Simulation summary

Mn$_{3}$AgZn$_{2}$ (Cmmm) by GGA-PBEsol -> formation enthalpy 0.25 eV atom⁻¹
BiRuLa2O6 (R3) by HSE03 -> maximum site-projected spin moment 0.832 μB
vanadium(IV) oxide (I4/mmm), uniaxial strain ∥ [001]: +3%, transverse dimensions constant by GGA-PBEsol -> average nearest-neighbour interatomic distance 1.778 Å, minimum distance from V to its nearest neighbors 1.776 Å, maximum distance from V to its first-shell neighbors 1.783 Å
titanium orthosilicate (Pmc2$_{1}$) by GGA-PBEsol -> lowest optical phonon frequency at Γ (imaginary shown as negative) 23.49 1/cm
Al$_{2}$InN$_{3}$ (P-3m1), under biaxial strain of +2% in the (0001) plane by HSE06@PBE -> theoretical min. direct gap 3.454 eV
InGaSe$_{3}$ (P6$_{3}$/mmc), in the unit cell of InGaS$_{3}$ by r²SCAN -> average nearest-neighbour interatomic distance 2.450 Å, average Se-site bond length (first coordination sphere) 2.538 Å
TaNbCN (P-6) by GGA-PBE -> formation enthalpy -0.71 eV atom⁻¹
ordered Hf$_{0.25}$Ti$_{0.75}$O$_{2}$ (P2/m) by GW (G0W0@PBE) -> theoretical min. direct gap 3.603 eV
w-boron nitride, under biaxial strain of +2.4% in the (0001) plane by GGA-PBE -> lowest optical phonon frequency at Γ (imaginary shown as negative) 468.9 1/cm
ordered Mo$_{0.25}$W$_{0.75}$Se$_{2}$, sheet, biaxial in-plane strain ε = +1% by LAK -> E$_{vac}$ − E$_{VBM}$ 5.38 eV
Ba$_{2}$TaSnO$_{6}$ (P4/mmm), under biaxial strain of +1.5% in the (001) plane by r²SCAN+SOC -> theoretical energy band gap 0.00 eV
TiHfCN (R3m) by GGA-PBEsol -> cell volume per atom 10.7 Å^3/atom
HfNbSiGeO8 (Cm) by MACE-MPA-0 (machine-learned potential) -> lowest optical phonon frequency at Γ (imaginary shown as negative) -203.7 1/cm
InB$_{3}$N$_{3}$Sb (Pmm2), under an applied pressure of 4 GPa by PBE+D3(BJ) -> unit-cell edge length a 2.637 Å, length of lattice vector b 6.004 Å, length of lattice vector c 8.221 Å, calculated density 3.967 g cm⁻³, average nearest-neighbour interatomic distance 1.590 Å, minimum distance from In to its nearest neighbors 2.238 Å
B2 AuZn by PW91 -> near-Fermi-level density of states (DOS, window half-width ≈ 0.2 eV) 0.238 states/eV per atom
Ag$_{2}$Ni$_{3}$Sn$_{2}$ (Cm), under biaxial strain of -1.5% in the (010) plane by GGA-PBE -> theoretical energy band gap 0.00 eV
CePbAl$_{2}$O$_{6}$ (R32), under biaxial strain of -1.2% in the (0001) plane by GGA-PBE -> hole effective mass (harmonic mean over directions) 1.650 m_0, energy relative to the unstrained structure 4.438 meV/atom, average in-plane stress (σ$_{xx}$ + σ$_{yy}$)/2 (tensile > 0) -5.051 GPa
magnesium tin nitride (R3m), under biaxial strain of +1% in the (11-20) plane by GGA-PBEsol -> unit-cell edge length a 3.425 Å, length of lattice vector c 16.98 Å, calculated density 4.979 g cm⁻³, average nearest-neighbour interatomic distance 2.052 Å, minimum distance from Mg to its nearest neighbors 2.070 Å, maximum distance from Mg to its first-shell neighbors 2.166 Å
PtCoNiSi6 (I4mm), at 6 GPa by LDA -> near-Fermi-level density of states (DOS, window half-width ≈ 0.2 eV) 0.136 states/eV per atom
lead zirconate titanate 50/50 (Pmm2) by vdW-DF (remark: doubtful) -> average electron effective mass 1.18 m_0
BaSrZr$_{2}$O$_{6}$ (P4/mmm) by GGA-PBEsol -> cell volume per atom 14.4 Å^3/atom
Na$_{2}$HCl (R-3m), under biaxial strain of +3% in the (0001) plane by GW (G0W0@PBE) -> theoretical energy band gap 6.36 eV
TaCrAlC (P-3m1), under an applied pressure of 20 GPa by r²SCAN -> theoretical energy band gap 0.00 eV
ZnCdSi$_{2}$O$_{6}$ (Cm), under biaxial strain of -0.75% in the (010) plane by GGA-PBEsol -> cell volume per atom 9.5 Å^3/atom
ZrCo$_{6}$Ge$_{6}$ (P6/mmm), under biaxial strain of +1.6% in the (11-20) plane by LDA -> cell volume per atom 12.7 Å^3/atom; vs measured: unstrained ZrCo6Ge6 (P6/mmm): volume 13.32 Å³/atom (diffraction)
Ni2CuSn (Amm2), at 4.5 GPa by r²SCAN -> cell volume per atom 12.6 Å^3/atom; vs measured: Ni2CuSn (Fm-3m) at ambient pressure: volume 13.05 Å³/atom (diffraction)
titania (Fd-3m), under biaxial strain of -1.5% in the (110) plane by GGA-PBE -> theoretical energy band gap 3.20 eV; vs measured: unstrained TiO2 (anatase, I41/amd): band gap 3.2 eV
Sb$_{2}$PCl$_{2}$I, sheet by HSE -> E$_{vac}$ − E$_{VBM}$ 5.40 eV
Hf$_{5}$Nb$_{3}$C$_{8}$ (P4/mmm), P4/mmm ordering, 50% unlike pairs by GGA-PBEsol -> calculated density 11.18 g cm⁻³, average nearest-neighbour interatomic distance 2.245 Å, unit-cell edge length a 3.221 Å, length of lattice vector c 18.13 Å
Nb2MoN3 (P-6m2), -1.5% uniaxial strain along [1-100] by GGA-PBEsol -> cell volume per atom 10.2 Å^3/atom
Cs2TlMnCl6 (Fm-3m) by GGA-PBEsol -> near-Fermi-level density of states (DOS, window half-width ≈ 0.2 eV) 0.220 states/eV per atom, spin polarization near the Fermi level 100 %
Ni2NBr (P3m1), at 10 GPa by GGA-PBEsol -> ΔV/V$_{0}$ -7.082 %